Comparing methods with experiment: volume

CdV2(P2O7)2 (P-1)
- calculated, r2SCAN+U: 11.91 Å³/atom
- calculated, PBE: 12.39 Å³/atom
- calculated, PBE+U: 12.57 Å³/atom
- calculated, SevenNet-l3i5 (machine-learned potential): 12.58 Å³/atom
- calculated, PBEsol+U: 11.82 Å³/atom
- measured: 11.79 Å³/atom (diffraction)

Dy2Te5O13 (P-1)
- calculated, r2SCAN+rVV10: 15.02 Å³/atom
- measured: 15.40 Å³/atom (diffraction)

C4H10Cl4O2W (Cc)
- calculated, r2SCAN+rVV10: 12.34 Å³/atom
- measured: 12.77 Å³/atom (100 K, diffraction)

HoCoIn5 (P4/mmm)
- calculated, PBE: 22.5 Å³/atom
- calculated, r2SCAN: 21.78 Å³/atom
- measured: 21.89 Å³/atom (diffraction)

RbAlF4 (Pmmn)
- calculated, PBE: 14.62 Å³/atom
- calculated, PET-MAD-S 1.6 (machine-learned potential): 13.64 Å³/atom
- calculated, r2SCAN: 13.63 Å³/atom
- measured: 13.63 Å³/atom (diffraction)
- measured: 13.51 Å³/atom (diffraction)

C6H16F4N2Si (P21)
- calculated, r2SCAN+rVV10: 7.82 Å³/atom
- measured: 8.25 Å³/atom (120 K, diffraction)

murchisite (Cr5S6) (P-31c)
- calculated, r2SCAN: 16.62 Å³/atom
- measured: 16.21 Å³/atom (diffraction)

C5H9N9 (P21/m)
- calculated, r2SCAN+rVV10: 8.55 Å³/atom
- measured: 9.32 Å³/atom (200 K, diffraction)

SrAg2Ge2 (I4/mmm)
- calculated, AM05: 20.88 Å³/atom
- calculated, PBEsol: 20.85 Å³/atom
- calculated, HSE06: 21.71 Å³/atom
- calculated, LDA: 20.14 Å³/atom
- calculated, r2SCAN: 21.5 Å³/atom
- measured: 21.49 Å³/atom (diffraction)

spinel Co3O4
- calculated, PBEsol: 9.078 Å³/atom
- calculated, LDA: 8.77 Å³/atom
- calculated, PBE0: 9.33 Å³/atom
- calculated, r2SCAN: 9.3 Å³/atom
- calculated, PBE: 9.469 Å³/atom
- measured: 9.43 Å³/atom (296 K, diffraction)
- measured: 9.43 Å³/atom (301 K, diffraction)
- measured: 9.37 Å³/atom (diffraction)

DyAgSb2 (P4/nmm)
- calculated, r2SCAN+rVV10: 23.95 Å³/atom
- calculated, PBEsol: 23.44 Å³/atom
- calculated, PBE: 24.57 Å³/atom
- calculated, r2SCAN: 24.46 Å³/atom
- calculated, SevenNet-0 (machine-learned potential): 24.62 Å³/atom
- measured: 23.78 Å³/atom (diffraction)

C2H6KNO4S2 (P21/c)
- calculated, r2SCAN+rVV10: 11.08 Å³/atom
- measured: 11.51 Å³/atom (diffraction)

HgV2O6 (Pbca)
- calculated, r2SCAN+rVV10: 11.53 Å³/atom
- calculated, r2SCAN: 11.74 Å³/atom
- calculated, r2SCAN+D4: 11.63 Å³/atom
- measured: 11.69 Å³/atom (293 K, diffraction)

AlB2-type VB2 (P6/mmm)
- calculated, PET-OMat-S (machine-learned potential): 7.862 Å³/atom
- calculated, PBE: 7.85 Å³/atom
- calculated, PBEsol: 7.665 Å³/atom
- calculated, LDA: 7.51 Å³/atom
- calculated, HSE06: 7.617 Å³/atom
- measured: 7.82 Å³/atom (diffraction)
- measured: 7.93 Å³/atom (295 K, diffraction)

AgC3O4N (Pbca)
- calculated, r2SCAN: 11.28 Å³/atom
- measured: 11.30 Å³/atom (293 K, diffraction)

Cu2Mo3Se4 (P-1)
- calculated, r2SCAN: 19.63 Å³/atom
- measured: 18.30 Å³/atom (173 K, diffraction)